Simulation summary

AuNaTe [P63/mmc, no. 194], uniaxial [0001] strain of -1%; B3LYP; computed Eg^dir: 0.588 eV
SnCdZnO3 [P3m1]; PBEsol; volume: 15 Å^3/atom
W2Ta [Fmmm]; PBE; density: 18.15 g/cm^3; mean distance to the closest neighbouring atom: 2.752 Å; unit cell dimension a: 3.213 Å; lattice parameter b: 4.588 Å; lattice parameter c: 13.62 Å; average Ta-site bond length (8 nearest neighbors): 2.804 Å
GaN6Sc2Y3 [P3m1, no. 156], (11-20) in-plane biaxial strain of +0.8%; PBEsol; energy relative to the unstrained structure: 1.745 meV/atom; direction-averaged in-plane stress σip (positive for tension): 2.894 GPa
SiGe [R3m]; PBEsol; conduction-band effective mass: 0.26 mₑ
NbO4Sb [Cmmm, no. 65]; r2SCAN; computed bandgap energy: 0.4 eV; vs experiment: NbO4Sb (Pna21): band gap = 3.1 eV (powder)
GeNiPt3Si3 [Pm, no. 6], uniaxial [001] strain of +2%; PBEsol; computed bandgap energy: 0.0 eV
Ru3Co [Pmm2]; vdW-DF2; magnetic moment per atom: 0.2 μ_B/atom
IrWO5 [Amm2]; PBEsol; unit cell dimension a: 3.764 Å; lattice parameter b: 3.918 Å; lattice parameter c: 12.34 Å; density: 8.322 g/cm^3; mean distance to the closest neighbouring atom: 1.891 Å
Hg2Zn3S4Se [Imm2], +3% shear strain between [100] and [010]; Stillinger-Weber (force field); energy relative to the unstrained structure: 1.154 meV/atom; shear component of the stress tensor: 0.551 GPa
TiSn3S8 [R-3m]; PET-OMat-S (machine-learned potential); volume: 23 Å^3/atom
NiTi2 [Fd-3m, no. 227], uniaxial [001] strain of -2.4%; MEAM (force field); volume: 15 Å^3/atom; vs experiment: unstrained NiTi2 (Fd-3m): volume = 15.11 Å³/atom (diffraction)
TlAlF4 (thallium tetrafluoroaluminate) [I4/mcm, no. 140]; PBE (remark: doubtful: it includes the strain energy of another functional's geometry); heat of formation: -2.9 eV per atom
O6Pb2SnTa [P4/mmm, no. 123]; MACE-MPA-0 (machine-learned potential); compression modulus: 109 GPa
B3AlN2Sb2 [P3m1]; PBE; volume: 14 Å^3/atom
rutile-type ZrO2 [P42/mnm], +1.2% biaxial strain in the (001) plane; PBEsol (remark: without LO-TO splitting); maximum zone-center phonon frequency (no LO-TO splitting): 748 1/cm; vs experiment: unstrained ZrO2 (monoclinic, P21/c): highest zone-centre phonon = 757 cm⁻¹ (highest Raman-active mode, Raman spectroscopy)
2H-SiC [P63mc]; LDA; conduction-band effective mass: 0.35 mₑ; vs experiment: SiC (α, wurtzite, P63mc): electron mass = 0.6 m_e
Ca2RuTaO6 [P4/mmm]; PBE; volume: 13 Å^3/atom
GeSiW [I4mm, no. 107], uniaxial [110] strain of -1.2%; PBE; unit cell dimension a: 3.269 Å; lattice parameter c: 8.103 Å; density: 10.92 g/cm^3; mean distance to the closest neighbouring atom: 2.637 Å; min. Ge–1NN distance: 2.655 Å; distance from Ge to its farthest first-shell neighbor: 2.714 Å
Co5Pd3 [Pm, no. 6], under biaxial strain of +1% in the (100) plane, other dimensions fixed; SevenNet-l3i5 (machine-learned potential); energy relative to the unstrained structure: 3.393 meV/atom; direction-averaged in-plane stress σip (positive for tension): 4.074 GPa
ordered PbS0.5Se0.5 [P21/m, no. 11]; PBE (remark: doubtful); conduction-band effective mass: 0.14 mₑ
YTaO4 [P2/c]; LDA; heat of formation: -3.6 eV per atom; vs experiment: formation enthalpy = -2067 kJ/mol, or -3.571 eV/atom (M' monoclinic, powder, 298 K, oxide melt solution calorimetry with literature oxide enthalpies)
La2YAl3O9 [Cmmm], +0.8% biaxial strain in the (001) plane; optB88-vdW; conduction-band effective mass: 0.52 mₑ
ordered Ga0.5Al0.5Sb [P3m1, no. 156]; r2SCAN; harmonic mean of the directional hole effective masses: 0.128 mₑ